Calculated properties

At the r2SCAN+rVV10 level, Mn4AuSiC2 (P-6m2) shows a density of electronic states g(E) within roughly 0.4 eV on either side of the Fermi level of 0.419 states/eV per atom, a spin polarization around the Fermi energy of -39.12 % and a maximum atom-resolved spin moment of 2.648 μ_B.

At the LDA level, a neutral Bi self-interstitial in Y6CuBi2 (P31m) (27-atom simulation cell) shows a density of electronic states g(E) within roughly 0.4 eV on either side of the Fermi level of 1.198 states/eV per atom, a total magnetic moment per cell of 0.000 μ_B and a maximum atom-resolved spin moment of 0.000 μ_B.

At the r2SCAN level, Zr4NbZn3 (P4/mmm) shows a density of electronic states g(E) within roughly 0.4 eV on either side of the Fermi level of 0.826 states/eV per atom.

According to HSE06, a neutral missing Zn atom (8-fold site) in Ba2Pt3Zn6 (P31m) (33-atom simulation cell) has a density of electronic states g(E) within roughly 0.4 eV on either side of the Fermi level of 0.314 states/eV per atom.

At the HISS level, MgY2Ga2 (P4/mbm) shows a density of electronic states g(E) within roughly 0.4 eV on either side of the Fermi level of 0.535 states/eV per atom.

At the HSE06 level, neutral antisite Zn on the Cu sublattice (next to 6 Cu, 5 La and 1 Zn) in La3Cu8Zn (P3m1) (36-atom simulation cell) shows a density of electronic states g(E) within roughly 0.4 eV on either side of the Fermi level of 0.449 states/eV per atom.

At the vdW-DF2 level, a neutral missing Ba atom in ordered Ba0.5Sr0.5Al2 (F-43m) (24-atom simulation cell) shows a density of electronic states g(E) within roughly 0.4 eV on either side of the Fermi level of 0.577 states/eV per atom.

At the HSE06 level, a neutral B vacancy in Y3Ir7B2 (C2/m) (36-atom cell) shows a density of electronic states g(E) within roughly 0.4 eV on either side of the Fermi level of 0.605 states/eV per atom.

According to HISS, Cu11Al (P-62m) (remark: doubtful) has a density of electronic states g(E) within roughly 0.4 eV on either side of the Fermi level of 0.174 states/eV per atom.

At the r2SCAN level, a Cl dopant on a Se site in Zr3Ti3CoSe2 (P-62m) (16.7% Cl-doped) shows a density of electronic states g(E) within roughly 0.4 eV on either side of the Fermi level of 0.734 states/eV per atom.

At the HSE06 level, a Fe dopant on a Ni site in Ni2Cu4Al9 (P-3m1) (1/6 substitution) shows a density of electronic states g(E) within roughly 0.4 eV on either side of the Fermi level of 0.169 states/eV per atom.

At the vdW-DF-C09 level, a neutral missing In atom (8-fold site) in La9Ru4In5 (I4/mmm) (36-atom simulation cell) shows a density of electronic states g(E) within roughly 0.4 eV on either side of the Fermi level of 0.869 states/eV per atom.

At the r2SCAN level, a neutral missing Pt atom in Ir3Pt (P4/mmm) (48-atom simulation cell) shows a density of electronic states g(E) within roughly 0.4 eV on either side of the Fermi level of 1.013 states/eV per atom.

According to r2SCAN+rVV10, a neutral missing Cr atom in CrNi2 (I4/mmm) (27-atom simulation cell) has a density of electronic states g(E) within roughly 0.4 eV on either side of the Fermi level of 1.144 states/eV per atom.

At the optPBE-vdW level, a neutral missing Se atom (5-fold site) in Sc6ZrSe8 (I4/mmm) (30-atom simulation cell) shows a density of electronic states g(E) within roughly 0.4 eV on either side of the Fermi level of 0.575 states/eV per atom.

At the HSE06 level, an O dopant on a N site in hafnium(III) nitride (P63/mmc) (1/24 substitution) shows a density of electronic states g(E) within roughly 0.4 eV on either side of the Fermi level of 0.204 states/eV per atom.

According to TM, neutral antisite Se on the C sublattice in Hf2CSe (P63/mmc) (32-atom simulation cell) has a density of electronic states g(E) within roughly 0.4 eV on either side of the Fermi level of 0.289 states/eV per atom.

According to r2SCAN, V2MoAu (P4/mmm) has a density of electronic states g(E) within roughly 0.4 eV on either side of the Fermi level of 1.046 states/eV per atom.

At the r2SCAN+rVV10 level, a neutral missing Se atom (next to 2 Ni and 1 Rh) in RhNi3Se8 (P-3m1) (36-atom simulation cell) shows a density of electronic states g(E) within roughly 0.4 eV on either side of the Fermi level of 0.377 states/eV per atom.

At the PBEsol+SOC level, Ir4Pt2Al3Co3 (I4/mmm) shows a density of electronic states g(E) within roughly 0.4 eV on either side of the Fermi level of 0.989 states/eV per atom, a maximum atom-resolved spin moment of 1.582 μ_B and a largest absolute orbital contribution to an atom's magnetic moment of 0.097 μ_B.

In the lab, NbCo2Al (Fm-3m) shows an ordered moment of 0.67 μB (for Co). According to PBEsol, Heusler NbCo2Al (Fm-3m) has a density of electronic states g(E) within roughly 0.4 eV on either side of the Fermi level of 0.527 states/eV per atom, a spin polarization around the Fermi energy of 13.23 % and a maximum atom-resolved spin moment of 0.992 μ_B.

According to HSEsol, a Pt dopant on an Ag site in AuAg2 (I4/mmm) (1/18 substitution) (remark: doubtful) has a density of electronic states g(E) within roughly 0.4 eV on either side of the Fermi level of 0.197 states/eV per atom.

According to PBEsol, a Ge dopant on a Si site (next to 3 Co, 5 Hf and 1 Si) in Hf2CoSi2 (C2/m) (1/12 substitution) has a density of electronic states g(E) within roughly 0.4 eV on either side of the Fermi level of 0.598 states/eV per atom.

According to PBEsol, a neutral missing Cr atom (3-fold site) in Cr5B2Ge (I4/mcm) (32-atom simulation cell) has a density of electronic states g(E) within roughly 0.4 eV on either side of the Fermi level of 0.921 states/eV per atom.